* Y2Ir6P [R-3m]: r²SCAN average volume per atom 17.2 Å³ per atom
* In2Bi [P63/mmc]: r²SCAN enthalpy of formation 0.03 eV per atom
* NaCoIn5 [P4/mmm]: r²SCAN shear modulus 27.3 GPa, E-modulus 69 GPa
* β-lithium iron phosphate: r²SCAN average volume per atom 10.1 Å³ per atom; vs observed: LiFePO4 (Pnma): volume = 10.39 Å³/atom (293 K, diffraction)
* LaY4Co2 [C2/c]: PBE average volume per atom 25.6 Å³ per atom
* Rb2SiSeS2 [C2/m]: r2SCAN+rVV10 average volume per atom 30.2 Å³ per atom
* Bi2OCl2F2 [P-1], (100) surface: r2SCAN+rVV10 ionization energy 7.67 eV
* CoWO2F4 [Cm]: PBE average volume per atom 15.3 Å³ per atom
* K2NiBr6 [P21/c]: HSE06 calculated minimum direct band gap 2.53 eV
* silver selenide [R32]: PBE theoretical density 4.45 g/cm^3, E_hull (compound itself excluded from the hull) 97 meV/atom, E_coh per atom 2.55 eV per atom; vs observed: Ag2Se (P212121): cohesive energy = 2.91 eV per atom (heats of formation); Ag2Se (naumannite, P212121): density = 8.24 g/cm³ (calculated from X-ray cell)
* MgCrN2 [P63/mmc], spin-restricted: r²SCAN enthalpy of formation -0.81 eV per atom
* CsAgCrF6 [Imma]: r2SCAN+rVV10 highest magnetic moment on any atom 2.09 Bohr magnetons, saturation magnetization 0.16 T, magnitude of the spin polarization at the Fermi level 100 %, min(E_non-FM) − EFM 17 meV per magnetic atom
* TiBeC [P63/mmc]: r²SCAN net spin moment 0.00 Bohr magnetons per atom
* ScCoP [Pnma]: r²SCAN theoretical density 5.46 g/cm^3, E_hull (compound itself excluded from the hull) -21 meV/atom, E_coh per atom 5.20 eV per atom, D(EF) 0.30 per eV per atom
* Ti2Mn4Pd3 [P4/nmm]: r²SCAN theoretical density 7.73 g/cm^3, E_hull (compound itself excluded from the hull) 36 meV/atom, E_coh per atom 4.23 eV per atom, D(EF) 0.56 per eV per atom
* PdV2S4 [I-4m2]: r²SCAN average volume per atom 17.1 Å³ per atom
* B5SeS4 [C2/m]: DD-r2SCANH with spin-orbit coupling calculated bandgap 3.53 eV
* Ca2FeN2 [Ibam]: r²SCAN average volume per atom 14.0 Å³ per atom
* Bi3Se4Br [C2/m]: r2SCAN+rVV10 net spin moment 0.00 Bohr magnetons per atom
* CaFe2Ge2 [C2/m]: r²SCAN shear modulus 53.7 GPa, E-modulus 132 GPa
* Li2AuBi [P-3m1]: r²SCAN shear modulus 12 GPa, E-modulus 32 GPa
* RaSrHf2O6 [Cmmm]: r²SCAN (remark: without LO-TO splitting) top zone-centre optical mode 820 1/cm
* LiNiRuO4 [P2/c]: r2SCAN+U (remark: the magnetic order is undecided) highest magnetic moment on any atom 1.60 Bohr magnetons, saturation magnetization 0.00 T, min(E_non-FM) − EFM -83 meV per magnetic atom
* BaGaF5 [P212121]: r²SCAN theoretical density 5.14 g/cm^3, E_hull (compound itself excluded from the hull) -77 meV/atom, E_coh per atom 4.85 eV per atom